Calculated properties

Crystal & Space group & System & Functional & Remark & Result & lab value \\
\hline
LuBiAl2O6 & P4/mmm & - & r²SCAN & - & effective mass of electrons 0.42 m_0 & - \\
8H-carborundum & - & +3% biaxial (10$\bar{1}$0) strain at constant perpendicular cell length & PBEsol & - & effective mass of electrons 0.38 m_0 & unstrained SiC (α, P63mc): electron mass 0.6 m_e (averaged effective mass) \\
Bi$_{2}$RuFeO$_{6}$ & No. 146 & uniaxial [0001] strain of -1.6% & PBEsol & doubtful & total energy per atom referenced to zero strain 0.693 meV atom⁻¹; axial stress under uniaxial loading (tensile positive) -0.988 GPa & - \\
Sn$_{2}$CGe & No. 115 & - & LDA & - & DOS within ~0.2 eV of E$_{F}$ 0.093 states/eV per atom; Hill-averaged shear modulus G$_{H}$ 50.02 GPa; modulus of elasticity (Hill average) 125.5 GPa; c$_{11}$ 150.8 GPa; c$_{12}$ 44.59 GPa; c$_{13}$ 59.36 GPa & - \\
BaSnO$_{2}$S & No. 99 & - & revPBE & - & calculated energy band gap 0.00 eV & - \\
Ga$_{3}$As$_{2}$Sb & No. 156 & fixed In$_{3}$As$_{2}$Sb cell & PET-OMat-S (machine-learned potential) & - & B$_{0}$ 17 GPa & - \\
Na$_{4}$BaCS & No. 187 & fixed Na$_{4}$SrCS cell & optB88-vdW & - & DOS within ~0.2 eV of E$_{F}$ 0.447 states/eV per atom & - \\
Mn2Te3 & R-3c & -1.6% biaxial strain in the (0001) plane & LDA & - & calculated energy band gap 0.00 eV & - \\
Be2ZnF6 & C222 & +2.4% biaxial strain in the (001) plane, other dimensions held & PBEsol & - & calculated smallest valence-to-conduction band gap at the same k-point 5.985 eV & - \\
HfNb & No. 166 & fixed TiNb cell & PBE & - & avg. NN distance r$_{NN}$ 2.937 Å; average distance from the Hf site to its 12 nearest neighbors 2.941 Å & - \\
AgAu$_{7}$ & No. 225 & - & LDA & - & DOS within ~0.2 eV of E$_{F}$ 0.324 states/eV per atom & - \\
WRh & No. 187 & - & vdW-DF-C09 & - & B$_{0}$ 318 GPa & - \\
PbSi$_{3}$C$_{2}$Ge$_{2}$ & No. 156 & - & rev-vdW-DF2 & - & DOS within ~0.2 eV of E$_{F}$ 0.173 states/eV per atom & - \\
LiPdGa2 & P4/mmm & P4/mmm order with 67% unlike pairs & PBEsol & - & V/N 14.2 Å³ per atom & LiPdGa2 (Fm-3m): volume 13.87 Å³/atom (diffraction) \\
SnWS$_{2}$Se$_{2}$ & No. 156 & - & rev-vdW-DF2 & - & V/N 22.0 Å³ per atom & - \\
sinoite (disilicon dinitride oxide) & - & uniaxial [100] strain of +2% & PET-OMat-S (machine-learned potential) & without LO-TO splitting & highest phonon wavenumber at q = 0 (without LO–TO splitting) 1014 1/cm & - \\